platinum cobalt lead oxide PtCoPb2O6 in No. 148 / PET-OMat-S (machine-learned potential) / volume per atom 12.8 Å³/atom
CuPN2 in I-42d, -0.8% uniaxial strain along [001] / DFT-PBEsol / volume per atom 9.4 Å³/atom
intermetallic WIrCoCu in No. 216, at a pressure of 4 GPa / DFT-HSE06 / volume per atom 13.2 Å³/atom
MgTi3Ni4 in R-3m / SevenNet-0 (machine-learned potential) / volume per atom 13.7 Å³/atom
MgNa4Si2Se6 in No. 5, -3% [100] uniaxial strain / DFT-HSE06 / volume per atom 23.3 Å³/atom
WHf3S4Se4 in R3m / PET-MAD-S 1.6 (machine-learned potential) / volume per atom 23.1 Å³/atom
C10H12N2 in No. 9, at a pressure of 1.5 GPa / SCAN+rVV10 / volume per atom 7.8 Å³/atom; vs measured: C10H12N2 (Cc) at ambient pressure: volume = 8.86 Å³/atom (100 K, diffraction)
intermetallic WMoRuNi in No. 25, -0.8% [010] uniaxial strain / DFT-r2SCAN / volume per atom 13.9 Å³/atom